First-principles data

compound & space group & case & method & result & measured \\
\hline
Be (beryllium) & #194 & - & PBE & C33 402.9 GPa; C44 179.3 GPa; Poisson's ratio νH in the Hill approximation 0.074; polycrystalline longitudinal sound velocity 13.82 km/s; aggregate shear-wave velocity VS 9.369 km/s; Debye temperature ΘD from the average sound velocity 1530 K & C33 342.2 GPa (hexagonal, single crystal, 75 K), C44 162.2 GPa (single crystal, 300 K), Poisson's ratio 0.05 (hexagonal), longitudinal speed of sound 12800 m/s (293 K), transverse speed of sound 8.9 km/s, Debye temperature 1031 K (hcp, 298 K, calorimetric) \\
Mg2Pt2TlHgSi2 & #156 & +2.4% (0001) biaxial strain, out-of-plane dimension fixed & PBE & DOS near EF (about ±0.4 eV) 0.304 states/eV per atom; mean biaxial stress (tension positive) 3.709 GPa & - \\
low-temperature lithium arsenate & - & - & PBE & electron band mass 0.61 m0 & - \\
Ti3CrW2N6 & P-6 & - & PBEsol & mean atomic volume 10.0 Å³ per atom & - \\